{"formula": "Ta2AsP", "sg": "Imm2", "case": "(001)-plane biaxial strain: -3%, cell clamped out of plane", "xc": "rSCAN", "density of states within about 0.2 eV of the Fermi level [states/eV per atom]": 0.113, "energy relative to the unstrained cell [meV/atom]": 51.54, "mean in-plane stress, positive in tension [GPa]": -17.60}
{"formula": "VSeS", "sg": "P-6m2", "xc": "PBE+D3(BJ)", "formation energy [eV/atom]": -0.84}
{"formula": "Rh2Co4CuAl7", "sg": "Amm2", "xc": "MACE-MPA-0 (machine-learned potential)", "lowest optical phonon at the zone centre (negative if imaginary) [cm⁻¹]": 54.99}
{"formula": "In4BAsSb4", "sg": "R3m", "xc": "PET-OMAD-S (machine-learned potential)", "elastic constant C44 [GPa]": 19.46, "Poisson's ratio (Hill average)": 0.313, "Vickers hardness (empirical estimate) [GPa]": 3.143, "longitudinal speed of sound in a polycrystal [km/s]": 3.649, "transverse speed of sound in a polycrystal [km/s]": 1.903, "elastic Debye temperature [K]": 204.4}
{"formula": "scandium(III) telluride", "sg": "C2/c", "case": "biaxially strained by +1% in the (001) plane", "xc": "PBEsol", "strain normal to the (001) plane [%]": -0.667}
{"formula": "cadmium telluride", "case": "(001)-plane biaxial strain: +1.5%, cell clamped out of plane", "xc": "PBEsol", "calculated smallest direct gap [eV]": 0.524, "lab value": "unstrained CdTe (sphalerite, F-43m): band gap 1.5 eV (at Γ)"}
{"formula": "marcasite FeS2", "sg": "Pnnm", "case": "+2% biaxial strain in the (001) plane", "xc": "PBE", "calculated band gap [eV]": 0.67}
{"formula": "TiTaNb2N4", "sg": "P4/mmm", "case": "at 6 GPa", "xc": "PBE", "volume [Å³/atom]": 10.4}
{"formula": "Ge3Si7", "sg": "Cm", "case": "[010] axis strained uniaxially by -0.8%", "xc": "PBE", "electron effective mass [m_e]": 0.26}
{"formula": "NiZnTe2", "sg": "R3m", "xc": "MACE-MPA-0 (machine-learned potential)", "remark": "without LO-TO splitting", "highest zone-center phonon [cm-1]": 194}
{"formula": "SrZrN2", "sg": "R-3m", "xc": "AM05", "calculated smallest direct gap [eV]": 0.660}
{"formula": "zirconium orthosilicate", "sg": "Pmma", "xc": "PBE", "calculated band gap [eV]": 4.14, "lab value": "ZrSiO4 (I41/amd): band gap 7.1 eV (estimate from synchrotron-excited luminescence spectra)"}
{"formula": "TiNiGeSi", "sg": "Pmn21", "xc": "PBEsol", "density of states within about 0.2 eV of the Fermi level [states/eV per atom]": 0.329}
{"formula": "Mn6SnGe", "sg": "P4/mmm", "xc": "MS2", "remark": "not the ground state; doubtful: it includes the strain energy of another functional's geometry", "formation energy [eV/atom]": -0.05}
{"formula": "CuSe3", "sg": "P4/mmm", "xc": "r2SCAN+D3(BJ)", "remark": "doubtful: it includes the strain energy of another functional's geometry", "formation energy [eV/atom]": 0.15}
{"formula": "Nb4CP3", "sg": "P3m1", "xc": "PET-MAD-S 1.6 (machine-learned potential)", "remark": "without LO-TO splitting", "highest zone-center phonon [cm-1]": 582}
{"formula": "TiTa2", "sg": "P-3m1", "xc": "PBEsol", "density [g/cm³]": 13.14, "mean distance to the nearest neighbour [Å]": 2.795, "lattice constant a [Å]": 4.600, "lattice constant c [Å]": 2.826, "mean distance from the Ti site to its 8 nearest neighbours [Å]": 2.836}
{"formula": "BeZnSe2", "sg": "I-42d", "xc": "PBE", "volume [Å³/atom]": 20.3}
{"formula": "WMoTe4", "sg": "P-3m1", "xc": "GLLB-SC", "hole mass (harmonic mean over directions) [m_e]": 0.541}
{"formula": "ZrHf3N4", "sg": "C2/m", "xc": "r²SCAN", "remark": "doubtful: it includes the strain energy of another functional's geometry", "formation energy [eV/atom]": -1.90}
{"formula": "Ge3Sn", "sg": "P-3m1", "case": "biaxially strained by -1.6% in the (0001) plane", "xc": "PBE", "volume [Å³/atom]": 26.2}
{"formula": "Zr2BiAs3S12", "sg": "Pm", "xc": "r²SCAN", "volume [Å³/atom]": 29.4}
{"formula": "In4Al2N3As3", "sg": "P3m1", "xc": "LAK", "density of states within about 0.4 eV of the Fermi level [states/eV per atom]": 0.090}
{"formula": "FePt2Ni9", "sg": "P4/mmm", "case": "+2% uniaxial strain along [001], other dimensions held", "xc": "LDA", "magnetic moment [μB/atom]": 0.75}
{"formula": "wurtzite cadmium(II) sulfide", "case": "[0001] axis strained uniaxially by +1.2%", "xc": "PBEsol", "volume [Å³/atom]": 24.8, "lab value": "unstrained CdS (P63mc): volume 25.12 Å³/atom (diffraction)"}
{"formula": "Sn3GeTe4", "sg": "R3m", "case": "-2.4% biaxial strain in the (10-10) plane", "xc": "PBEsol", "calculated band gap [eV]": 0.00}
{"formula": "chalcopyrite zinc silicon arsenide", "case": "(001)-plane biaxial strain: -3%, cell clamped out of plane", "xc": "PBEsol", "energy relative to the unstrained cell [meV/atom]": 22.44, "mean in-plane stress, positive in tension [GPa]": -5.893}
{"formula": "Sn2GeSiO8", "sg": "Cmm2", "case": "biaxially strained by +2% in the (001) plane", "xc": "PBE", "longest distance from O to its first shell of neighbours [Å]": 2.090, "strain normal to the (001) plane [%]": -1.093}
{"formula": "YNbO4", "sg": "Cmmm", "xc": "PBEsol", "lowest optical phonon at the zone centre (negative if imaginary) [cm⁻¹]": -179.7, "mean electronic relative permittivity": 5.331, "long-wavelength refractive index (mean over directions)": 2.309}
{"formula": "MoAg", "sg": "Cmmm", "xc": "PBE", "density of states within about 0.2 eV of the Fermi level [states/eV per atom]": 0.696, "mean Fermi velocity [10⁵ m/s]": 5.575}
{"formula": "MnFeNi6", "sg": "P4/mmm", "case": "+1% biaxial strain in the (100) plane", "xc": "PBE", "volume [Å³/atom]": 11.4}
{"formula": "PdPtS2", "sg": "R3m", "xc": "PBEsol", "density of states within about 0.2 eV of the Fermi level [states/eV per atom]": 0.552, "mean Fermi velocity [10⁵ m/s]": 5.759}